First-principles data

1. Sr2HfS4 in Pbam: r2SCAN lattice parameter a 7.339 Å, b-axis lattice constant 11.94 Å, unit-cell parameter c 3.992 Å, crystallographic density D_x 4.575 g/cm^3, average nearest-neighbor distance 2.660 Å, shortest bond length from S to its first coordination sphere 2.505 Å
2. MgHfN2 in I41/amd: r2SCAN lattice parameter a 4.418 Å, unit-cell parameter c 9.143 Å, crystallographic density D_x 8.589 g/cm^3, average nearest-neighbor distance 2.197 Å
3. Hf2Ti2AsSb in I4mm: r2SCAN lattice parameter a 3.853 Å, unit-cell parameter c 15.10 Å, crystallographic density D_x 9.620 g/cm^3, average nearest-neighbor distance 2.748 Å, mean bond length at the As site for 9-fold coordination 2.753 Å
4. ordered Ga0.5Al0.5P0.25As0.75 in Fmm2: r2SCAN lattice parameter a 7.951 Å, b-axis lattice constant 7.952 Å, unit-cell parameter c 11.23 Å, crystallographic density D_x 4.202 g/cm^3, average nearest-neighbor distance 2.407 Å, shortest bond length from P to its first coordination sphere 2.380 Å
5. InAsS in P21/m: r2SCAN lattice parameter a 4.033 Å, b-axis lattice constant 3.874 Å, unit-cell parameter c 8.520 Å, crystallographic density D_x 5.553 g/cm^3, average nearest-neighbor distance 2.535 Å, angle between the a and c axes of the conventional cell 94.79 degrees
6. tetragonal SrCuO2: r2SCAN lattice parameter a 3.905 Å, unit-cell parameter c 3.450 Å, crystallographic density D_x 5.780 g/cm^3, average nearest-neighbor distance 2.116 Å, shortest bond length from Cu to its first coordination sphere 1.953 Å, longest Cu bond length in the first coordination shell 1.953 Å [observed: a = 3.926, c = 3.432 Å (powder); SrCuO2 (Cmcm): density = 5.32 g/cm³ (single crystal, X-ray density)]
7. Ag2CdSiSe4 in I-42m: HSE06 lattice parameter a 5.841 Å, unit-cell parameter c 12.16 Å, crystallographic density D_x 5.379 g/cm^3, average nearest-neighbor distance 2.432 Å, shortest bond length from Se to its first coordination sphere 2.290 Å, longest Se bond length in the first coordination shell 2.691 Å
8. Ga2AlNP2 in I-4m2, (001) in-plane biaxial strain of -2.4%: r2SCAN lattice parameter a 3.561 Å, unit-cell parameter c 15.71 Å, crystallographic density D_x 4.041 g/cm^3, average nearest-neighbor distance 2.175 Å, shortest bond length from N to its first coordination sphere 2.052 Å, longest N bond length in the first coordination shell 2.052 Å
9. BaIn2 in Imma, (001) in-plane biaxial strain of +0.75%: r2SCAN lattice parameter a 5.316 Å, b-axis lattice constant 8.675 Å, unit-cell parameter c 8.560 Å, crystallographic density D_x 6.174 g/cm^3, average nearest-neighbor distance 3.187 Å, shortest bond length from Ba to its first coordination sphere 3.563 Å
10. PdIn in P213: r2SCAN lattice parameter a 5.228 Å, crystallographic density D_x 10.28 g/cm^3, average nearest-neighbor distance 2.754 Å, shortest Pd–X distance (X any atom) 2.754 Å
11. NiSiO3 in R-3, -1.5% uniaxial strain along [0001]: HSE06 lattice parameter a 4.716 Å, unit-cell parameter c 13.42 Å, crystallographic density D_x 5.195 g/cm^3, average nearest-neighbor distance 1.805 Å, shortest bond length from Si to its first coordination sphere 1.757 Å, longest Si bond length in the first coordination shell 1.816 Å
12. TlInSeCl6 in I-4, -1.6% [001] uniaxial strain: r2SCAN lattice parameter a 7.050 Å, unit-cell parameter c 9.756 Å, crystallographic density D_x 4.184 g/cm^3, average nearest-neighbor distance 2.651 Å, shortest bond length from Tl to its first coordination sphere 3.483 Å, longest Tl bond length in the first coordination shell 3.525 Å
13. Zr3FeRh2 in P4/mmm: PBEsol lattice parameter a 3.211 Å, unit-cell parameter c 9.687 Å, crystallographic density D_x 8.900 g/cm^3, average nearest-neighbor distance 2.765 Å
14. MoN2 in P63/mmc, at 5 GPa: r2SCAN lattice parameter a 2.898 Å, unit-cell parameter c 7.706 Å, crystallographic density D_x 7.345 g/cm^3, average nearest-neighbor distance 1.611 Å, shortest bond length from N to its first coordination sphere 1.376 Å, longest N bond length in the first coordination shell 1.376 Å
15. cubic Cs2AgBiCl6: r2SCAN lattice parameter a 10.81 Å, crystallographic density D_x 4.177 g/cm^3, average nearest-neighbor distance 2.925 Å, shortest bond length from Cs to its first coordination sphere 3.824 Å, longest Cs bond length in the first coordination shell 3.824 Å [observed: a = 10.793 Å (293 K, diffraction)]
16. MnGa in Cmcm: r2SCAN lattice parameter a 2.866 Å, b-axis lattice constant 10.02 Å, unit-cell parameter c 4.078 Å, crystallographic density D_x 7.072 g/cm^3, average nearest-neighbor distance 2.544 Å, shortest bond length from Mn to its first coordination sphere 2.544 Å
17. tetragonal SnP: r2SCAN lattice parameter a 3.835 Å, unit-cell parameter c 6.079 Å, crystallographic density D_x 5.560 g/cm^3, average nearest-neighbor distance 2.608 Å [observed: a = 3.831, c = 5.963 Å (GeP type, tetragonal, high-pressure phase quenched to ambient, powder X-ray diffraction), density = 5.68 g/cm³ (GeP type, tetragonal, high-pressure phase quenched to ambient, powder X-ray diffraction)]
18. Li2PtH6 in Fm-3m: r2SCAN lattice parameter a 6.691 Å, crystallographic density D_x 4.768 g/cm^3, average nearest-neighbor distance 1.793 Å, shortest bond length from Li to its first coordination sphere 2.366 Å, longest Li bond length in the first coordination shell 2.366 Å [observed: a = 6.768 Å (295 K, powder X-ray diffraction)]
19. CaCoAgGe2 in F222: PBEsol lattice parameter a 5.860 Å, b-axis lattice constant 5.873 Å, unit-cell parameter c 10.36 Å, crystallographic density D_x 6.562 g/cm^3, average nearest-neighbor distance 2.612 Å, mean bond length at the Ag site for 4-fold coordination 2.468 Å
20. ordered AgZnInTe0.5Se2.5 in P1: r2SCAN lattice parameter a 7.329 Å, b-axis lattice constant 7.356 Å, unit-cell parameter c 7.405 Å, crystallographic density D_x 5.600 g/cm^3, average nearest-neighbor distance 2.516 Å
21. ZrSSe in P3m1, at 1.5 GPa: r2SCAN+D3(BJ) lattice parameter a 3.701 Å, unit-cell parameter c 5.850 Å, crystallographic density D_x 4.840 g/cm^3, average nearest-neighbor distance 2.594 Å, shortest bond length from S to its first coordination sphere 2.551 Å, longest S bond length in the first coordination shell 2.551 Å
22. NiAs-type PtSn in P63/mmc, (11-20) in-plane biaxial strain of -0.8%: r2SCAN lattice parameter a 4.121 Å, unit-cell parameter c 5.434 Å, crystallographic density D_x 12.93 g/cm^3, average nearest-neighbor distance 2.732 Å, shortest bond length from Sn to its first coordination sphere 2.747 Å, longest Sn bond length in the first coordination shell 2.750 Å [observed: unstrained PtSn (NiAs type, P63/mmc): a = 4.1, c = 5.42 Å; unstrained PtSn (niggliite, nickeline group, P63/mmc): density = 13.18 g/cm³]
23. Ti2HgCl4 in C2/m, under 2 GPa pressure: r2SCAN+D3(BJ) lattice parameter a 17.05 Å, b-axis lattice constant 3.175 Å, unit-cell parameter c 5.756 Å, crystallographic density D_x 4.673 g/cm^3, average nearest-neighbor distance 2.544 Å, shortest bond length from Ti to its first coordination sphere 2.428 Å
24. TlAlMo2O8 in P-3m1: r2SCAN lattice parameter a 5.566 Å, unit-cell parameter c 7.362 Å, crystallographic density D_x 4.634 g/cm^3, average nearest-neighbor distance 1.869 Å
25. TaRu3Si2 in P4/mmm: r2SCAN lattice parameter a 2.913 Å, unit-cell parameter c 9.492 Å, crystallographic density D_x 11.14 g/cm^3, average nearest-neighbor distance 2.538 Å
26. ZrWCoSi2 in I-4m2, (110) in-plane biaxial strain of -1.5%: r2SCAN lattice parameter a 3.735 Å, unit-cell parameter c 10.71 Å, crystallographic density D_x 8.675 g/cm^3, average nearest-neighbor distance 2.450 Å, shortest bond length from Zr to its first coordination sphere 2.845 Å, longest Zr bond length in the first coordination shell 2.909 Å
27. HfZrN2O in I4mm, under 3 GPa pressure: r2SCAN lattice parameter a 3.973 Å, unit-cell parameter c 10.91 Å, crystallographic density D_x 6.048 g/cm^3, average nearest-neighbor distance 2.015 Å, shortest bond length from O to its first coordination sphere 1.934 Å, longest O bond length in the first coordination shell 1.952 Å
28. ordered CaS0.5Se0.5 in P4/mmm, (001) in-plane biaxial strain of -1.5%: r2SCAN lattice parameter a 4.059 Å, unit-cell parameter c 5.858 Å, crystallographic density D_x 3.289 g/cm^3, average nearest-neighbor distance 2.870 Å, shortest bond length from Ca to its first coordination sphere 2.870 Å, longest Ca bond length in the first coordination shell 2.929 Å
29. Ba3P6N8O6 in P-3: HSE06 lattice parameter a 7.412 Å, unit-cell parameter c 6.359 Å, crystallographic density D_x 4.424 g/cm^3, average nearest-neighbor distance 1.724 Å, mean bond length at the P site for 4-fold coordination 1.613 Å [observed: a = 7.402, c = 6.314 Å (297 K, diffraction)]
30. Ag3NbSe2Te2 in Cmm2: r2SCAN lattice parameter a 8.671 Å, b-axis lattice constant 9.171 Å, unit-cell parameter c 6.296 Å, crystallographic density D_x 5.503 g/cm^3, average nearest-neighbor distance 2.590 Å
31. GeSeSO8 in Cm: r2SCAN+D3(BJ) (remark: doubtful) lattice parameter a 9.281 Å, b-axis lattice constant 6.949 Å
32. CsKSe in R-3m: r2SCAN lattice parameter a 5.659 Å, unit-cell parameter c 28.54 Å, crystallographic density D_x 3.160 g/cm^3, average nearest-neighbor distance 3.365 Å